Li₂CuBi in Fm3̄m, cubic, at p = 16 GPa by PBEsol (remark: without LO-TO splitting) → highest zone-center phonon frequency 440 cm-1
rock-salt indium mononitride in Fm3̄m, cubic, biaxial ε∥ = +0.75%, (001) plane by GFN1-xTB (tight binding) (remark: without LO-TO splitting) → highest zone-center phonon frequency 266 cm-1; vs experimental value: InN (F-43m): highest zone-centre phonon 457 cm⁻¹ (film, Raman scattering)
tungsten(IV) sulfide (WS₂) in P6₃/mmc, hexagonal, biaxial ε∥ = +0.8%, (0001) plane by PBE+D3(BJ) (remark: without LO-TO splitting) → highest zone-center phonon frequency 434 cm-1; vs experimental value: WS2 (P63/mmc): highest zone-centre phonon 438 cm⁻¹ (at 300 K, by infrared reflectance, on a pressed pellet)
RuCoSi₄ in R3̄m, rhombohedral by PET-OMat-S (machine-learned potential) (remark: without LO-TO splitting) → highest zone-center phonon frequency 335 cm-1
rock-salt TiN in Fm-3m, -0.5% uniaxial strain along [001] by GFN1-xTB (tight binding) (remark: without LO-TO splitting) → highest zone-center phonon frequency 295 cm-1
cubic sodium metatantalate in Pm3̄m, cubic, biaxial ε∥ = +1%, (001) plane by LDA (remark: without LO-TO splitting) → highest zone-center phonon frequency 613 cm-1
TiO2 in Pnma, +1.5% shear strain between [100] and [001] by GFN1-xTB (tight binding) (remark: doubtful: it relaxed to a cell whose proportions differ from the given one's by over 8%; without LO-TO splitting) → highest zone-center phonon frequency 818 cm-1; vs experimental value: unstrained TiO2 (rutile, P42/mnm): highest zone-centre phonon 826 cm⁻¹ (B2g, highest Raman-active mode)
ZrTi₂N₃ in P2/m, monoclinic by PET-OMAD-S (machine-learned potential) (remark: without LO-TO splitting) → highest zone-center phonon frequency 624 cm-1
WMoO₆ in P4cc, tetragonal, biaxial ε∥ = -1.5%, (100) plane by r2SCAN (remark: without LO-TO splitting) → highest zone-center phonon frequency 1062 cm-1
TiCoAl₂ in P4/mmm, tetragonal by PET-OMat-S (machine-learned potential) (remark: without LO-TO splitting) → highest zone-center phonon frequency 395 cm-1
B2 caesium bromide, at p = 1.5 GPa by r2SCAN (remark: without LO-TO splitting) → highest zone-center phonon frequency 87 cm-1; vs experimental value: CsBr (Pm-3m) at ambient pressure: highest zone-centre phonon 76.39 cm⁻¹ (measured phonon dispersion)
L12 Pd₃Au, biaxial ε∥ = -2%, (110) plane by PBEsol (remark: without LO-TO splitting) → highest zone-center phonon frequency 225 cm-1
KZnP in P6₃/mmc, hexagonal, biaxial ε∥ = -1%, (0001) plane by PET-OMat-S+D3(BJ) (machine-learned potential) (remark: without LO-TO splitting) → highest zone-center phonon frequency 341 cm-1
SnGeSe₂ in R3m, rhombohedral by PBE (remark: without LO-TO splitting) → highest zone-center phonon frequency 173 cm-1
Al₃Cu in I4/mmm, tetragonal by PBEsol (remark: without LO-TO splitting) → highest zone-center phonon frequency 343 cm-1
BeGa₂O₄ in P2₁/m, monoclinic, biaxial ε∥ = +1.2%, (001) plane by PET-OMat-S+D3(BJ) (machine-learned potential) (remark: without LO-TO splitting) → highest zone-center phonon frequency 825 cm-1
MoSn₃S₈ in R3̄m, rhombohedral by MACE-MPA-0 (machine-learned potential) (remark: without LO-TO splitting) → highest zone-center phonon frequency 299 cm-1
BaSrZr₂O₆ in Pmm2, orthorhombic by rigid-ion Morse (force field) (remark: doubtful; without LO-TO splitting) → highest zone-center phonon frequency 871 cm-1
Na2SnMoO6 in R-3 by PET-MAD-S 1.6+D3(BJ) (machine-learned potential) (remark: without LO-TO splitting) → highest zone-center phonon frequency 894 cm-1
In₂Al₂AsSb₃ in Pmm2, orthorhombic, biaxial ε∥ = -1.6%, (100) plane by PET-OMAD-S (machine-learned potential) (remark: without LO-TO splitting) → highest zone-center phonon frequency 326 cm-1
molybdenum mononitride (MoN) in P6₃/mmc, hexagonal, biaxial ε∥ = -1%, (0001) plane by MACE-MPA-0 (machine-learned potential) (remark: without LO-TO splitting) → highest zone-center phonon frequency 630 cm-1
barium ferroniobate (Ba₂FeNbO₆) in P4/mmm, tetragonal by MACE-MPA-0 (machine-learned potential) (remark: not the ground state; without LO-TO splitting) → highest zone-center phonon frequency 637 cm-1
SrZrO₂I₂ in P4mm, tetragonal by SevenNet-0+D3(BJ) (machine-learned potential) (remark: without LO-TO splitting) → highest zone-center phonon frequency 470 cm-1
ThPt₂Si₂ in P4/nmm, tetragonal, (001) in-plane biaxial strain of -3%, no out-of-plane cell relaxation by r2SCAN (remark: without LO-TO splitting) → highest zone-center phonon frequency 416 cm-1